DFT results

When ZrPtGe (space group F-43m) is calculated with DFT-PBEsol, the second-order elastic constant C44 is 78.94 GPa, the Poisson's ratio (Voigt–Reuss–Hill average) is 0.321, the isotropic aggregate V_P is 4.878 km/s, the S-wave velocity of the polycrystalline material is 2.506 km/s and the elastic-constant Debye temperature T_D is 312.2 K. We ran LAK on TaSiC2 (space group R3m) (remark: doubtful: it includes the strain energy of another functional's geometry) and found that its ΔE_f is 0.0 eV atom⁻¹. When rock-salt HfC (space group Fm-3m) is calculated with DFT-PBEsol, the bulk modulus K is 255 GPa. In the lab, it shows a bulk modulus of 241 GPa (298 K). We ran DFT-PBEsol on CaGaGeH (space group P3m1) and found that its cell volume per atom is 17 Å³ per atom. As measured, it has a volume of 17.90 Å³/atom (diffraction). We ran DFT-PBEsol on dolomite (CaMgC2O6) (external pressure of 9 GPa) (remark: without LO-TO splitting) and found that its ω_max(Γ) is 1488 cm-1. Measurements on CaMgC2O6 (R-3) at ambient pressure find a highest zone-centre phonon of 1441 cm⁻¹ (295 K, Raman). When Ca4S3O (space group Pm-3m) is calculated with PET-MAD-S 1.6 (machine-learned potential), the Voigt–Reuss–Hill shear modulus is 47.53 GPa, the VRH Young's modulus is 114.8 GPa, the largest normal-mode wavenumber at the simulation cell's Brillouin-zone center is 298.9 cm-1, the Poisson's ratio (Voigt–Reuss–Hill average) is 0.208, the isotropic aggregate V_P is 6.960 km/s and the S-wave velocity of the polycrystalline material is 4.226 km/s. When PbSb2O6-type CaSb2O6 (space group P-31m) is calculated with MS2, the calculated minimum direct band gap is 3.526 eV. We ran DFT-PBEsol on AlBNAs (space group R3m) (uniaxially strained by -2% along [0001]) and found that its cell length a is 3.254 Å, its lattice constant c is 15.92 Å, its ρ_calc is 4.325 g cm⁻³, its average nearest-neighbor distance ⟨d_NN⟩ is 1.783 Å, its min. Al–1NN distance is 1.948 Å and its maximum distance from Al to its first-shell neighbors is 1.948 Å.